Computed values

compound	symmetry	system	functional	average volume per atom [Å3/atom]	expt.
Pt3Pd3Ge2Si	Amm2, no. 38	-	OFR2	15	-
ZrVAs	Fmmm, no. 69	-	SCAN+rVV10	16	-
TlInBi2S4	R-3m	1 + 1 superlattice	r2SCAN meta-GGA	27	-
Rb3BAs2	C2/c, no. 15	under an applied pressure of 1.5 GPa	PET-MAD-S 1.6 (machine-learned potential)	32	Rb3BAs2 (C2/c) at ambient pressure: volume 34.62 Å³/atom (diffraction)
BaRaCaTeO6	F-43m, no. 216	-	PBEsol+D3(BJ)	15	-
TiPt2In	Fm-3m, no. 225	-	GAM	17	-
Ca2MgSnN	P4/mmm, no. 123	-	r2SCAN meta-GGA	21	-
AgHg2InSe3S	Cm, no. 8	-	r2SCAN meta-GGA	28	-
HgBe3S2Se2	Pmm2, no. 25	-	r2SCAN meta-GGA	18	-
scandium oxysulfide	P-3m1, no. 164	under uniaxial strain of -4.5% in the [0001] direction	PET-OMat-S+D3(BJ) (machine-learned potential)	13	unstrained Sc2O2S (P63/mmc): volume 13.43 Å³/atom (diffraction)
Bi	I4/mmm	-	DFT (PBEsol)	30	Bi (R-3m): volume 35.38 Å³/atom (diffraction)
Cu2CdSnSe3Te	Cm, no. 8	-	DFT-LDA	25	-
Z phase (TaCrN)	-	(001) plane strained biaxially by +1.5%	r2SCAN meta-GGA	11	-
ScGaAl	Pmma, no. 51	-	HSE06 hybrid DFT	18	-
Li7TaO6	R3	-0.75% biaxial strain in the (11-20) plane	r2SCAN meta-GGA	9	-
Cs2OsO2F4	C2/m, no. 12	under uniaxial strain of +2.4% in the [001] direction	SevenNet-l3i5 (machine-learned potential)	20	-
AlBPSb	P3m1, no. 156	(0001) plane strained biaxially by +1%	r2SCAN meta-GGA	20	-
L12 zirconium trialuminide	-	-	DFT-LDA	17	ZrAl3 (I4/mmm): volume 17.28 Å³/atom (diffraction)
Ba3Bi2	P-3m1, no. 164	-	HSE06 hybrid DFT	47	-
ordered Mg0.5Cd0.5Se	Cm, no. 8	-	PET-OMat-S (machine-learned potential)	28	-
GaAl2N3	P6_3mc, no. 186	under an applied pressure of 16 GPa	r2SCAN meta-GGA	10	-
Cu3Au-type ScIr3	-	-	r2SCAN meta-GGA	15	-
Mo2GeN	P6_3/mmc, no. 194	-	SevenNet-l3i5 (machine-learned potential)	13	-
MAX-phase Ta2GaC	-	under uniaxial strain of +1.2% in the [1-100] direction	HSE06 hybrid DFT	14	-
Sc3Ga	I4/mmm	-	DFT (PBEsol)	20	-
SrAg2Te2	P-3m1, no. 164	-	r2SCAN meta-GGA	29	-
HfZr2Co3Zn3In3	Imm2, no. 44	(001) plane strained biaxially by +0.5%	PET-MAD-S 1.6 (machine-learned potential)	16	-
GaB2P3	P3m1, no. 156	-	rev-vdW-DF2	14	-
Sr2LuAgF8	I4/mmm	-	WC	15	-
Zr2TiNb6	Fmmm, no. 69	under an applied pressure of 9 GPa	DFT (PBEsol)	17	-
ordered ZnSe0.25Te0.75	P4/mmm, no. 123	-	SevenNet-0 (machine-learned potential)	23	-
MgYAlGe2	P3m1, no. 156	-	r²SCAN+SOC	22	-